{"formula": "AgIn2Sn2", "sg": "Fmm2, No. 42", "case": "under an applied pressure of 4 GPa", "xc": "TPSS", "volume [Å³/atom]": 23.0}
{"formula": "CdHgSTe", "sg": "P3m1, No. 156", "case": "-0.5% (0001) biaxial strain", "xc": "TASK", "remark": "doubtful: the gap is so narrow that the bands may be crossed or inverted", "calculated smallest direct gap [eV]": 0.088}
{"formula": "Ru4Ge3Sn", "sg": "R3", "xc": "r2SCAN", "remark": "doubtful: it includes the strain energy of another functional's geometry", "formation energy [eV/atom]": -0.19}
{"formula": "PdSeTe", "sg": "P3m1, No. 156", "xc": "PBE+D3(BJ)", "density of states within about 0.2 eV of the Fermi level [states/eV per atom]": 0.446, "mean Fermi velocity [10⁵ m/s]": 6.296, "Drude plasma energy (mean over directions) [eV]": 5.436, "Drude plasma energy (in the basal plane) [eV]": 5.687, "Drude plasma energy (along c) [eV]": 4.895, "resistivity times mean free path, ρλ (mean over directions) [10⁻¹⁶ Ω m²]": 12.93}
{"formula": "SSeW", "case": "2D slab", "xc": "PBE", "formation energy [eV/atom]": -0.68}
{"formula": "orthorhombic tridymite (O2Si)", "sg": "C2221, No. 20", "lab value": "volume = 15.08 Å³/atom (diffraction)", "xc": "LDA", "volume [Å³/atom]": 13.2}
{"formula": "CrMoO6", "sg": "P4/mmm", "xc": "MACE-MPA-0 (machine-learned potential)", "remark": "without LO-TO splitting", "highest zone-center phonon frequency [cm-1]": 712}
{"formula": "PTe3Y4", "sg": "Pm-3m, No. 221", "xc": "PBE", "remark": "doubtful", "density of states within about 0.2 eV of the Fermi level [states/eV per atom]": 0.553}
{"formula": "Si9Sn", "sg": "I-4m2, No. 119", "case": "lattice fixed to that of GeSi9", "xc": "HSE06", "calculated band gap [eV]": 0.71}
{"formula": "Co3IrSi4", "sg": "R3, No. 146", "case": "+3% [0001]/[1-100] shear strain", "xc": "HSE06", "remark": "doubtful: the step to a band edge, which was taken from another method's bands, may not hold here", "calculated smallest direct gap [eV]": 0.243}
{"formula": "Hg2SeTe3Zn2", "sg": "Pmm2, No. 25", "xc": "SevenNet-0 (machine-learned potential)", "formation energy [eV/atom]": -0.35}
{"formula": "GeMg2O6Ti", "sg": "R3, No. 146", "case": "under an applied pressure of 20 GPa", "xc": "GLLB-SC", "remark": "doubtful", "mean electron effective mass [m_e]": 2.32}
{"formula": "MgMnSeTe", "sg": "Pmm2", "xc": "WC", "net magnetic moment [μB/atom]": 0.00}
{"formula": "Co2CuAl", "sg": "P4/mmm", "xc": "PET-OMat-S (machine-learned potential)", "lowest optical phonon at the zone centre (negative if imaginary) [cm⁻¹]": 198.4}
{"formula": "osbornite (NTi)", "lab value": "shear modulus = 176.2 GPa, Young's modulus = 440 GPa, C11 = 631 GPa (cubic), C12 = 165 GPa (cubic)", "xc": "LDA", "density of states within about 0.2 eV of the Fermi level [states/eV per atom]": 0.394, "mean Fermi velocity [10⁵ m/s]": 7.432, "shear modulus (Hill average) [GPa]": 215.9, "Young's modulus (Hill average) [GPa]": 529.0, "elastic constant C11 [GPa]": 698.3, "elastic constant C12 [GPa]": 132.4}
{"formula": "La3O9RuTi2", "sg": "P4/mmm, No. 123", "xc": "PBEsol", "formation energy [eV/atom]": -2.92}
{"formula": "Cs5Cl3Br2", "sg": "Cmmm", "xc": "PBEsol", "lowest optical phonon at the zone centre (negative if imaginary) [cm⁻¹]": 25.77}
{"formula": "CHfNTi", "sg": "R3m, No. 160", "xc": "WC", "calculated band gap [eV]": 0.00}
{"formula": "CdMgO6W2", "sg": "R3, No. 146", "xc": "PET-OMAD-S (machine-learned potential)", "remark": "without LO-TO splitting", "highest zone-center phonon frequency [cm-1]": 689}
{"formula": "L12 Cu3Fe", "sg": "Pm-3m, No. 221", "xc": "LDA", "remark": "not the ground state", "volume [Å³/atom]": 11.0}
{"formula": "AsScSe2Te", "case": "2D slab", "xc": "PBE", "remark": "doubtful", "ionization energy [eV]": 6.33}
{"formula": "InAl3C3", "sg": "P-6m2", "case": "-0.5% uniaxial strain along [0001]", "xc": "LDA", "density of states within about 0.2 eV of the Fermi level [states/eV per atom]": 0.258}
{"formula": "Ce2NbO8V", "sg": "I-4, No. 82", "xc": "optB88-vdW", "largest spin moment on one atom [μB]": 0.729}
{"formula": "Bi2Ni2SbTb3", "sg": "P63/mmc, No. 194", "xc": "PBE", "lattice constant a [Å]": 4.431, "lattice constant c [Å]": 22.98}